As measured, Sc6WO12 (R-3) has a = 9.326, c = 8.826 Å (diffraction).
Task: estimate the HSE06 result for rhombohedral Sc6WO12 [R-3, #148].
Answer: unit-cell edge length a 9.235 angstrom, lattice parameter c 8.716 angstrom, volumetric mass density 4.996 g cm⁻³, mean distance to the closest neighbouring atom 1.989 angstrom, distance from oxygen to the closest atom in its first coordination shell 1.912 angstrom and maximum distance from O to its first-shell neighbors 2.210 angstrom

Q: What does r2SCAN give for orthorhombic W5Ag [Cmmm, #65] ((001) plane strained biaxially by +2%)?
A: The unit-cell edge length a is 4.643 angstrom, the unit-cell parameter b is 9.516 angstrom, the lattice parameter c is 4.487 angstrom, the volumetric mass density is 17.20 g cm⁻³, the mean distance to the closest neighbouring atom is 2.714 angstrom and the distance from tungsten to the closest atom in its first coordination shell is 2.679 angstrom.